Compound; Space group; Case; lab value; Theory; Remark; Result
V4CN3; P3m1; at 3 GPa; -; optB88-vdW; -; density of states within about 0.2 eV of the Fermi energy 0.727 states/eV per atom
rhombohedral HgMnS2; R3m; -; -; DFT-LDA; not the ground state; maximum site-projected spin moment 4.630 Bohr magnetons
cubic NbPt3; Pm-3m; -; -; DFT (PBEsol); -; "density 18.28 g/cm³; mean nearest-neighbour (NN) spacing 2.793 angstrom; cell parameter a 3.949 angstrom; ⟨d⟩ from the Nb site to its 12 NNs 2.793 angstrom"
SiGe7; P3m1; -; -; DFT (PBE); -; atomic volume 23.5 Å³/atom
hexagonal gold monochloride; P6_3/mmc; -; -; PET-OMat-S (machine-learned potential); -; atomic volume 32.1 Å³/atom
tetragonal ordered ZrGe0.5Si0.5O4; I-4; -2.4% uniaxial strain along [110]; -; DFT (PBE); -; atomic volume 10.3 Å³/atom
Ag3Cu3Ga2; P-6m2; -; -; DFT (PBEsol); -; atomic volume 14.4 Å³/atom
monoclinic ordered Cs2Zn0.5Hg0.5Cl4; Pm; -; -; vdW-DF-cx; -; m_e* 0.82 m0
gallium(III) arsenide; -; -3% biaxial strain in the (001) plane; unstrained GaAs (F-43m): volume 22.59 Å³/atom (diffraction); DFT (PBE); -; atomic volume 23.0 Å³/atom
monoclinic F5InOSb; C2/m; -; -; SevenNet-0 (machine-learned potential); -; "arithmetic mean of the Voigt and Reuss shear moduli 9.41 GPa; Hill Young's modulus E_H 24.84 GPa; ν_H 0.321; polycrystalline longitudinal sound velocity 2.794 km/s; transverse acoustic velocity v_T in polycrystalline form 1.436 km/s; Θ_D (elastic) 190.7 K"
monoclinic HfO8SnTi2; P2; -; -; DFT (PBEsol); -; "lowest zone-center optical phonon frequency (negative if imaginary) 106.0 cm-1; direction-averaged optical dielectric constant 5.147; long-wavelength index of refraction (isotropic average) 2.269"
hexagonal ordered W0.5Mo0.5S2; P-6m2; -; -; DFT-LDA; without LO-TO splitting; top zone-centre optical mode 473 cm-1
orthorhombic CPb2; Imm2; at 4 GPa; -; DFT-LDA; -; density of states within about 0.2 eV of the Fermi energy 0.301 states/eV per atom
orthorhombic AuH4In; Cmmm; at 4.5 GPa; -; PBE+D3(BJ); -; atomic volume 10.4 Å³/atom
rhombohedral ordered Ge0.75Si0.25; R3m; -; -; SevenNet-0 (machine-learned potential); without LO-TO splitting; top zone-centre optical mode 317 cm-1
trigonal ordered Ge0.2Si0.8C; P3m1; -; -; DFT (PBEsol); -; lowest zone-center optical phonon frequency (negative if imaginary) 133.7 cm-1
monoclinic N2OSiZr; Cc; -; -; DFT (r2SCAN); doubtful; hole conductivity effective mass (directional harmonic mean) 2.028 m0
B20 RuGe; P213; -; band gap 0.15 eV (B20 cubic, ceramic, electrical resistivity); HSE06@PBE; doubtful: the step to a band edge, which was taken from another method's bands, may not hold here; calculated band-gap energy 0.25 eV
hexagonal GaN6Sc5; P-6m2; -; -; DFT (r2SCAN); -; m_e* 0.56 m0
AsB3O6; C2; -; -; DFT (PBEsol); -; "density 3.088 g/cm³; mean nearest-neighbour (NN) spacing 1.415 angstrom; lattice parameter c 6.294 angstrom; conventional unit-cell parameter β 105.3 deg; ⟨d⟩ from the As site to its 6 NNs 2.238 angstrom"
NbPdTaTe6; -; nanosheet; -; DFT (PBE); -; electron work function 4.67 eV
Pb3HgMgTe5; R3m; at 6 GPa; -; MACE-MPA-0 (machine-learned potential); -; atomic volume 28.9 Å³/atom
C2GeSi; C2/m; at 6 GPa; -; DFT (PBEsol); -; atomic volume 10.7 Å³/atom
monoclinic Ag3InSnZn3; Pm; -; -; DFT (r2SCAN); -; density of states within about 0.2 eV of the Fermi energy 0.311 states/eV per atom
tetragonal ordered AuCl0.5Br0.5; P4/mmm; -; -; DFT (PBEsol); doubtful; density of states within about 0.2 eV of the Fermi energy 0.217 states/eV per atom
trigonal Co2FeSi6; P-3m1; +1% uniaxial strain along [0001]; -; DFT (PBEsol); -; calculated band-gap energy 0.00 eV
tetragonal ordered ZnSe0.5Te0.5; P-4m2; +1% uniaxial strain along [110]; -; PET-MAD-S 1.6+D3(BJ) (machine-learned potential); -; "energy relative to the unstrained structure 0.319 meV atom⁻¹; longitudinal stress in uniaxial tension (+) or compression (−) 0.445 GPa"
NiAs-type PtSn; P63/mmc; -3% uniaxial strain along [11-20]; unstrained PtSn (P63/mmc): volume 19.78 Å³/atom (diffraction); DFT (PBEsol); -; atomic volume 19.9 Å³/atom
Ru3Co2Ni3; P-4m2; on the lattice of Fe3Co2Ni3; -; DFT (PBEsol); -; "density of states within about 0.2 eV of the Fermi energy 1.371 states/eV per atom; spin polarisation in the vicinity of the Fermi level -22.51 %; maximum site-projected spin moment 0.925 Bohr magnetons"
Sn2HfTiO6; P4/mmm; -; -; RPBE; -; formation energy -2.14 eV per atom
C11b NbSi2; I4/mmm; -; -; optB88-vdW; -; lowest zone-center optical phonon frequency (negative if imaginary) 237.4 cm-1
stishovite (silicon dioxide); P4_2/mnm; -; volume 7.79 Å³/atom (diffraction); MACE-MPA-0 (machine-learned potential); -; atomic volume 8.1 Å³/atom